| Formula | Symmetry | System | Functional | Remark | Result | experiment |
|---|---|---|---|---|---|---|
| GeSi4 | No. 8 | - | PBE | - | unit-cell parameter a 6.761 Å; b 3.905 Å; unit cell dimension c 16.06 Å | - |
| AlB2-type CrB2(11-20) surface | - | 4.4 Å thick | PBEsol | - | work function 5.6 eV | CrB2 (P6/mmm): work function 3.36 eV (thermionic constant term, thermionic emission) |
| Ca2Mg3Si | R-3m | Ga substituting for Si, 1 in 4 | PBE | - | substitutional energy -0.3 eV | - |
| Hf5ZrC6 | C2/m | neutral C vacancy (next to 4 Hf and 2 Zr), 24-atom cell | PBEsol | - | density of states within about 0.4 eV of the Fermi energy 0.208 states/eV per atom | - |
| VSe | P63/mmc | (11-20) surface, 5.5 Å film | PBE | not the ground state | work function 4.5 eV | - |
| SnSi7C8 | No. 160 | - | SevenNet-0 (machine-learned potential) | - | G_Hill 108.2 GPa; E_VRH 273.4 GPa; stiffness matrix element C11 332.3 GPa; stiffness matrix element C12 120.7 GPa; stiffness matrix element C13 105.3 GPa; stiffness matrix element C33 407.8 GPa | - |
| calcium nitride (Ca2N) | No. 166 | (11-20) slab, 8.9 Å thick | CHGNet 0.3.0 (machine-learned potential) | - | surface energy 0.6 J/m² | - |
| ZrNCl | - | two-dimensional structure | PBE | - | IP 6.5 eV | - |
| Sc-Ir compound ScIr3 | - | (111) thin film, ≈9-Å-thick layer | r2SCAN | - | work function 4.5 eV | - |
| CdBeSeTe | P3m1 | Br substituting for Te, 1 in 9 | PBE | doubtful | substitutional energy 0.9 eV | - |
| Co-Cu-Al compound CoCuAl | No. 216 | - | PBE | - | volume per atom 14 Å^3/atom | - |
| Al2SeS | No. 160 | two-dimensional structure, 3L | PBE+D3(BJ) | doubtful | IP 5.6 eV | - |
| Al3PAs2 | No. 156 | - | PBE | - | formation energy -0.5 eV atom⁻¹ | - |
| lithium copper aluminum arsenide (Li2CuAlAs2) | No. 160 | (11-20) slab, 8.3 Å thick | PBE | - | computed minimum direct energy gap 1.000 eV | - |
| In5As2Sb3(11-20) surface | No. 160 | 6.7 Å thick | r2SCAN | - | mean NN distance 2.734 Å; slab thickness d between the centres of the outermost atoms 5.246 Å; minimum distance between any two atoms 2.617 Å | - |
| HfZrCN(11-20) surface | No. 160 | 8.1 Å thick | PBEsol | - | mean NN distance 2.185 Å; slab thickness d between the centres of the outermost atoms 6.455 Å; minimum distance between any two atoms 2.118 Å | - |
| Na5Cl3Br2(100) surface | No. 12 | 9.1 Å thick | PBEsol | - | surface energy 0.2 J/m² | - |
| γ-TiAl | No. 123 | W on the Ti site, site fraction 1/16 | PBEsol | - | density of states within about 0.4 eV of the Fermi energy 0.832 states/eV per atom | - |
| MgZn3Si4N8 | No. 1 | - | r2SCAN | - | m_h* (harmonic average over directions) 1.165 m_0 | - |
| titanium vanadium silicide (TiVSi4) | No. 5 | Zr on the Ti site, site fraction 1/6 | r2SCAN | - | density of states within about 0.4 eV of the Fermi energy 0.434 states/eV per atom | - |
| rhombohedral CsGeCl3 | R3m | (11-20) surface, 11.6 Å film | PBEsol | - | computed energy gap 2.7 eV | - |
| LaFeSi | P4/nmm | (100) surface, 16.2 Å film | r2SCAN | doubtful | surface energy 1.5 J/m² | - |
| WMoSe4 | C2/m | sheet, 1 layer | r2SCAN+rVV10 | - | computed minimum direct energy gap 1.595 eV | bulk WMoSe4 (alloy, P63/mmc): smallest direct gap 1.6 eV (80 K, reflectance) |
| Pd-Au compound PdAu3 | No. 139 | (100) slab, 6.1 Å thick | PBEsol | - | density of states within about 0.2 eV of the Fermi energy 0.377 states/eV per atom | - |